| compound | symmetry | system | method | remark | result | lab value |
|---|---|---|---|---|---|---|
| MnFeLaSi<sub>2</sub> | I-4m2, #119 | - | HSE06 | doubtful; without LO-TO splitting | highest phonon wavenumber at q = 0 (without LO–TO splitting) 348 1/cm | - |
| H4CrO2Br2 | C2/m | - | PBEsol+U | doubtful | hole effective mass m<sub>h</sub>* harmonically averaged over directions 1.620 mₑ | - |
| AlZn<sub>2</sub>KS<sub>4</sub> | I-42m, #121 | - | r²SCAN0 | - | calculated band gap 3.86 eV | - |
| Al<sub>2</sub>Ru<sub>5</sub> | R-3m, #166 | constrained to the Fe<sub>5</sub>Al<sub>2</sub> lattice | r2SCAN | - | density of states within about 0.2 eV of the Fermi energy 0.626 states/eV per atom; spin polarisation in the vicinity of the Fermi level 4.94 %; max. atomic spin moment m<sub>s</sub> 1.300 μ_B | - |
| Al<sub>2</sub>Zn<sub>2</sub>MgBa | P-3m1, #164 | - | r2SCAN | - | ρ<sub>ph</sub>(300 K) in the ab plane 25.49 uOhm cm; c-axis ρ<sub>e</sub>-ph at 300 K 49.32 uOhm cm; dimensionless electron–phonon coupling λ<sub>el</sub>-ph 0.556; electron MFP at 300 K 6.287 nm | - |
| dipotassium hexafluorotitanate | Fm-3m, #225 | - | LDA | - | average volume per atom 13.9 Å^3/atom | K2TiF6 (P-3m1): volume 14.63 Å³/atom (diffraction) |
| SrPtGe3 | I4mm | - | PET-MAD-S 1.6 (machine-learned potential) | - | frequency of the lowest Γ-point optical mode (negative values denote imaginary frequencies) 84.47 1/cm | - |
| TiHf<sub>2</sub>SiO<sub>8</sub> | I-4m2, #119 | - | HSE06+BSE | - | binding energy of the lowest zero-momentum exciton 0.592 eV; energy of the lowest optically active exciton 4.747 eV; n at 589 nm including e–h interaction 2.114 | - |